tetragonal Sc$_{2}$Co [I4/mcm] / r²SCAN+rVV10 / spin moment of Sc 0.00 μB / spin moment of Co 0.83 μB
hexagonal Sc$_{3}$In / BLYP / spin moment of Sc 0.30 μB [expt.: ordered moment = 0.066 μB (for Sc, magnetisation)]
C14 ScFe$_{2}$ [P6$_{3}$/mmc] / HSEsol / spin moment of Sc 0.80 μB / spin moment of Fe 2.93 μB
cubic ScNi$_{2}$ [Fd$\bar{3}$m] / HSE06+D3 / spin moment of Sc 0.22 μB / spin moment of Ni 0.21 μB
hcp scandium / LAK / spin moment of Sc 0.44 μB
hexagonal Sc$_{2}$Al [P6$_{3}$/mmc] / r²SCAN+D4 / spin moment of Sc 0.31 μB